## Be3Mn4O12SSi3 (P-43n, No. 218)
revTPSS results
average volume per atom: 12.4 Å³/atom
experimental value: volume 12.14 Å³/atom (diffraction)

## B2 RuTi (Pm-3m, No. 221)
SCAN results
a: 3.057 Å
experimental value: a = 3.067 Å (B2)

## InBr (Cmcm)
r2SCANh results
average volume per atom: 32.8 Å³/atom
experimental value: volume 32.67 Å³/atom (diffraction)

## Cr2O3 (R-3c, No. 167)
r2SCAN+D4 results
a: 4.929 Å
c: 13.605 Å
experimental value: a = 4.957, c = 13.584 Å (corundum)

## pyrite-type MnSe2, on the r2SCAN structure
r2SCAN with independent particles and HSE06's gap, where absorption reaches 1 per μm results
remark: by direct transitions alone, 0.26 eV above the indirect gap
theoretical optical bandgap (Eg^opt): 1.87 eV

## matlockite-type BaClF (P4/nmm)
r2SCAN+rVV10 results
average volume per atom: 22.9 Å³/atom
experimental value: volume 23.56 Å³/atom (diffraction)

## hcp Hf (P63/mmc)
BEEF-vdW results
average volume per atom: 22.5 Å³/atom
experimental value: volume 22.38 Å³/atom (diffraction)

## NdO4V (I41/amd, No. 141)
r2SCAN results
a: 7.362 Å
c: 6.437 Å
experimental value: a = 7.331, c = 6.436 Å (powder)

## Cl3In (C2/m, No. 12), on the r2SCAN+rVV10 structure
diffusion Monte Carlo results
energy of cohesion: 3.04 eV atom⁻¹
experimental value: cohesive energy 2.92 eV per atom (heats of formation)

## BaF4Zn (Cmc21, No. 36)
BLYP results
ΔEf: -3.21 eV atom⁻¹

## half-Heusler BiGdPd
vdW-DF3-opt2 results
average volume per atom: 25.3 Å³/atom

## BrCsI2Pb (Pnma, No. 62)
PBE results
length of lattice vector b: 11.828 Å
c: 8.780 Å

## Sc2Al (P63/mmc)
r2SCAN results
energy of cohesion: 4.25 eV atom⁻¹

## CHf2In MAX phase
SCAN results
longitudinal sound speed cl: 4.88 km/s
shear wave velocity: 2.94 km/s
Debye temp.: 374 K
experimental value: Debye temperature 330 K (211 MAX phase, calorimetric)

## Bi2Ge3O9 (P63/m, No. 176)
AM05 results
bulk modulus B0: 39 GPa

## shandite Co3S2Sn2
r2SCAN+D4 results
net magnetization: 0.14 μ_B/atom
experimental value: saturation moment per atom 0.1286 μB (single crystal, 2 K, SQUID magnetometry)

## SmCrO3 (Pnma)
PBE+D3 results
ΔEf: -2.82 eV atom⁻¹

## FeO4S (Pnma, No. 62)
RPBE results
ΔEf: -1.07 eV atom⁻¹
experimental value: FeO4S (phase not stated): formation enthalpy -928.4 kJ/mol (298 K)

## CuFeS2 (I-42d)
r2SCAN+D3 results
remark: D3 may have made this false
a: 5.232 Å
c: 10.329 Å
experimental value: a = 5.29 Å (chalcopyrite, 298 K)

## Th3P4-type La3Se4
revPBE+D3 results
ΔEf: -2.09 eV atom⁻¹
experimental value: formation enthalpy -1.984 eV/atom (298 K)

## ferroselite (FeSe2)
rev-vdW-DF2 results
theoretical minimum direct energy gap: 0.85 eV

## Ti2InC (P63/mmc)
AM05 results
average volume per atom: 14.6 Å³/atom

## hexagonal GaMnPt (P63/mmc, No. 194)
PBE results
ΔEf: -0.43 eV atom⁻¹

## tetragonal FeSe
revPBE+D3 results
longitudinal sound speed cl: 3.70 km/s
shear wave velocity: 2.26 km/s
Debye temp.: 276 K
experimental value: Debye temperature 200 K (roughly, from the speeds of sound, on a single crystal)